{"formula": "Fe2Y2CSi2", "sg": "C2/m, #12", "case": "at 4.5 GPa", "xc": "LDA", "average volume per atom [Å3/atom]": 14.1}
{"formula": "antiperovskite Sr3SnO", "sg": "Pm-3m", "xc": "vdW-DF2", "average volume per atom [Å3/atom]": 29.0}
{"formula": "ZnHg2MgCd2S6", "sg": "Cm, #8", "case": "-1% (001) biaxial strain", "xc": "PBEsol", "average volume per atom [Å3/atom]": 23.3}
{"formula": "Ca2PF", "sg": "Pmmn, #59", "case": "+3% (001) biaxial strain", "xc": "r2SCAN", "average volume per atom [Å3/atom]": 21.9}
{"formula": "InCuSe2", "sg": "R-3m", "xc": "HSE06", "average volume per atom [Å3/atom]": 26.6, "lab value": "InCuSe2 (I-42d): volume 24.30 Å³/atom (293 K, diffraction)"}
{"formula": "Ca2NiSbO6", "sg": "Fm-3m", "xc": "BLYP", "average volume per atom [Å3/atom]": 12.3}
{"formula": "TlTbSe2", "sg": "R-3m, #166", "xc": "HSE06", "average volume per atom [Å3/atom]": 29.6}
{"formula": "HfTe", "sg": "I41md, #109", "xc": "PBEsol", "average volume per atom [Å3/atom]": 22.8}
{"formula": "rhombohedral indium zinc sulfide", "xc": "optB88-vdW+U", "average volume per atom [Å3/atom]": 23.3, "lab value": "volume 22.65 Å³/atom (diffraction)"}
{"formula": "Zn2HgMg3Te6", "sg": "P3m1, #156", "xc": "LDA", "average volume per atom [Å3/atom]": 30.8}
{"formula": "Ba4N2HI", "sg": "R-3m, #166", "case": "uniaxial strain ε = +0.75% along [0001]", "xc": "r2SCAN", "average volume per atom [Å3/atom]": 28.0}
{"formula": "AlSH", "sg": "P1, #1", "xc": "r2SCAN+D3(BJ)", "remark": "doubtful", "average volume per atom [Å3/atom]": 19.0}
{"formula": "Au7Fe", "sg": "Fm-3m, #225", "xc": "HSE06", "remark": "not the ground state", "average volume per atom [Å3/atom]": 17.2}
{"formula": "PtRhIrTi", "sg": "Pmmm, #47", "xc": "r2SCAN", "average volume per atom [Å3/atom]": 14.4}
{"formula": "PdZn", "sg": "P213", "xc": "PET-OMat-S (machine-learned potential)", "average volume per atom [Å3/atom]": 14.9, "lab value": "PdZn (P4/mmm): volume 14.06 Å³/atom (diffraction)"}
{"formula": "ZnRhHf2", "sg": "P4/mmm, #123", "xc": "PBEsol", "average volume per atom [Å3/atom]": 17.1}
{"formula": "SnPbMg2Se4", "sg": "P2/m, #10", "xc": "PBEsol", "average volume per atom [Å3/atom]": 24.0}
{"formula": "PtRh3La2", "sg": "R-3m, #166", "xc": "HSE06", "average volume per atom [Å3/atom]": 18.7}
{"formula": "NiO", "sg": "R-3m", "case": "-1% uniaxial strain along [1-100]", "xc": "PET-OMat-S (machine-learned potential)", "average volume per atom [Å3/atom]": 9.4, "lab value": "unstrained NiO (Fm-3m): volume 9.12 Å³/atom (diffraction)"}
{"formula": "Pd3Eu2", "sg": "Immm, #71", "xc": "BEEF-vdW", "average volume per atom [Å3/atom]": 23.3}
{"formula": "NbP", "sg": "R3m", "xc": "AM05", "average volume per atom [Å3/atom]": 15.6}
{"formula": "AlZnMg4", "sg": "I422, #97", "xc": "r2SCAN", "average volume per atom [Å3/atom]": 20.2}
{"formula": "IrRh2P3I5Cl", "sg": "Cm", "xc": "LDA", "average volume per atom [Å3/atom]": 23.7}
{"formula": "AlAgMg2S4", "sg": "I-42m, #121", "xc": "LDA", "average volume per atom [Å3/atom]": 21.3}